Computed values

According to DFT (PBEsol), Ag1 In1 Pd2 Sc4 (space group R-3m, no. 166) has a volume of 19 Å³/atom. According to rev-vdW-DF2, Hf2 Pt1 S6 (space group P-3m1, no. 164) has a volume of 21 Å³/atom. At the DFT (PBEsol) level, orthorhombic lanthanum titanium trioxide (+1.6% uniaxial strain along [001]) shows a volume of 12 Å³/atom. Experiment gives unstrained LaTiO3 (Pnma) a volume of 12.52 Å³/atom (diffraction). At the MACE-MPA-0 (machine-learned potential) level, orthorhombic molybdenum digermanide shows a volume of 16 Å³/atom. In the lab, it shows a volume of 15.65 Å³/atom (diffraction).